Q: What does r²SCAN+rVV10 give for TiSiTe6 (space group C2/m)?
A: The average volume per atom is 29.3 Å^3/atom.

Q: What does r2SCAN give for ordered PdIn0.5Ga2.5 (space group Immm)?
A: The interband ε2 at 0.5 eV is 91, the interband ε2 at 0.75 eV is 63, the interband ε2 at 1 eV is 49, the interband ε2 at 1.25 eV is 41, the interband ε2 at 1.5 eV is 32 and the interband ε2 at 2 eV is 22.

Q: What does r2SCAN give for Sn2NbTi3 (space group P-3m1) (remark: metallic, and in good metals electrons carry most of the heat)?
A: The Pugh's ratio B/G is 2.23, the longitudinal wave speed cL is 5.31 km s⁻¹, the transverse sound velocity is 2.81 km s⁻¹, the Debye-averaged speed of sound is 3.14 km s⁻¹, the Debye characteristic temperature is 356 K and the κL,min is 0.88 W/(m·K).

Task: estimate the r2SCAN result for BeCaSiO4 (space group Cm).
Answer: hull distance 69 meV per atom, crystal binding energy relative to isolated atoms 6.26 eV per atom and crystallographic density Dx 2.87 g/cm3

Task: estimate the r2SCAN result for BaBiO5N (space group Cm).
Answer: N 2p electron count per atom (filled states) 1.8, centre of gravity of the occupied N 2p states with respect to the top of the valence band -9.00 eV, O 2p electron count per atom (filled states) 4.8 and centre of gravity of the occupied O 2p states with respect to the top of the valence band -3.26 eV

Task: estimate the HSE06 result for SnSr3Cl8 (space group I4/mmm).
Answer: calculated minimum vertical gap between the valence and conduction bands 5.06 eV, calculated band gap with SOC 4.54 eV and calculated minimum direct band gap with spin-orbit coupling 4.95 eV

Task: estimate the r²SCAN+rVV10 result for YCeC2Br2 (space group Cm).
Answer: average volume per atom 22.6 Å^3/atom

Q: What does r2SCAN give for NiSc2Si3 (space group Fmmm)?
A: The shortest Ni–Si distance is 2.16 angstrom and the shortest Sc–Si distance is 2.89 angstrom.

Q: What does r²SCAN+rVV10 give for C16H12CdN10O6 (space group P-1)?
A: The average volume per atom is 10.5 Å^3/atom.
Measurements on it find a volume of 11.40 Å³/atom (293 K, diffraction).

Task: estimate the r2SCAN result for the 121Sb nuclear gamma resonance (NGR) spectrum of ScNa4SbO6 (space group C2).
Answer: isomer shift at Sb nuclei (InSb standard) 7.66 mm/s, eQV_zz(Sb) 0.66 mm/s, Sb-site Vzz -1.50 ×10²¹ V/m² and EFG asymmetry (Sb) 0.53

Task: estimate the r2SCAN result for CaB2F8 (space group C2/c).
Answer: ΔEf -3.43 eV per atom

Task: estimate the r2SCAN result for InNiCoZr (space group F-43m).
Answer: reflectance dip wavelength 500 nm and reflectivity at the dip wavelength 37 %

Task: estimate the r2SCAN result for CuPt2Sc (space group I4/mmm).
Answer: unscreened plasma energy of the conduction electrons 5.19 eV, minimum Drude plasma frequency over polarization directions 4.96 eV, lowest plasmon excitation energy 11.03 eV, solar absorptivity of the opaque material 43 %, T_lum (film thickness 10 nm) 18 % and width of the hyperbolic region 0.00 eV

Q: What does r2SCAN give for Co5Ir3 (space group Cmmm)?
A: The average Bader charge of Co is 0.38 e and the average Bader charge of Ir is -0.63 e.

Q: What does r²SCAN+U give for KSr2UO5 (space group Immm)?
A: The O 2p electron count per atom (filled states) is 4.9 and the centre of gravity of the occupied O 2p states with respect to the top of the valence band is -2.79 eV.

Task: estimate the r2SCAN result for CuYb2Ge4O12 (space group P-1).
Answer: crystallographic density Dx 6.04 g/cm3

Task: estimate the r2SCAN result for RbGd(SeO4)2 (space group C2/m).
Answer: Gd quadrupolar coupling magnitude 202 MHz, Gd NQR frequency ν_NQR (highest line) 103 MHz, Se-site Vzz -5.92 ×10²¹ V/m² and EFG asymmetry (Se) 0.21

Q: What does r2SCAN give for NbInBiO6 (space group P42nm)?
A: The average volume per atom is 13.2 Å^3/atom.

Q: What does r2SCAN give for Al7Ag5 (space group Pmm2)?
A: The average volume per atom is 16.4 Å^3/atom.

Task: estimate the r2SCAN result for Cu4SrF12 (space group Im-3).
Answer: electronic DOS at the Fermi energy 0.080 per eV per atom

Q: What does HSE06 give for ZrNi4Cu3O12 (space group Im-3)?
A: The calculated band gap is 0.00 eV.

Q: What does r²SCAN+rVV10 shifted to the HSE06 gap give for CsKTl2I4 (space group P2/m)?
A: The direct absorption onset at α = 1 μm⁻¹ is 4.03 eV, the calculated energy difference ΔE (absorption onset minus band gap) is 0.42 eV, the direct absorption onset at α = 10 μm⁻¹ is 4.52 eV, the α_dir(589 nm) is 0.00 per μm and the ideal solar cell efficiency η (thickness L = 0.5 μm, direct absorption) is 0.2 %.

Task: estimate the r2SCAN result for InNiCo2N (space group P4/mmm).
Answer: electronic DOS at the Fermi energy 0.44 per eV per atom

Q: What does r2SCAN give for the 119Sn nuclear gamma resonance (NGR) spectrum of Sn5Sr (space group Immm)?
A: The average Mössbauer isomer shift (IS) referenced to CaSnO3 or SnO2 is 2.47 mm/s.